crystal; space group; system; functional; remark; electron work function [eV]; lab value
NiSi; No. 59; (001)-oriented surface, 18.7 Å thick film; DFT-LDA; -; 4.75; NiSi (Pnma): work function 4.84 eV
C49 TiSi2; Cmcm; (001) surface, 8.9 Å film; optB88-vdW; -; 4.70; TiSi2 (Fddd): work function 3.95 eV
Cu₂Al₃; No. 139; (101)-oriented surface, 10.9 Å thick film; r2SCAN meta-GGA; -; 4.30; -
MoSi3C4; P3m1; (11-20) surface, 4.7 Å film; GGA-PBE; -; 4.83; -
Co₃Mn; No. 221; (111)-oriented surface, 5.9 Å thick film; GGA-PBEsol; doubtful; 5.28; -
S-phase MgCuAl₂; -; (001)-oriented surface, 7.1 Å thick film; PBE+D3(BJ); -; 4.16; -
Ti₃MoN₂; No. 44; (100)-oriented surface, 8.3 Å thick film; GGA-PBE; -; 3.56; -
B2 ScRu; Pm-3m; (110) surface, 13.6 Å film; GGA-PBE; -; 4.12; -
PtSn2; -; (111) film, about 11 Å thick, with In for the outermost Sn; GGA-PBE; -; 4.13; -
MoP₂; No. 36; (010)-oriented surface, 5.6 Å thick film; WC; -; 4.95; -
Ni₂Cu₃; No. 12; (001)-oriented surface, 12.0 Å thick film; GGA-PBEsol; -; 4.61; -
rock-salt TaC; -; (001)-oriented surface, 9.0 Å thick film; GGA-PBE; -; 3.52; work function 4.3 eV ((001) face, experiment quoted from Aizawa)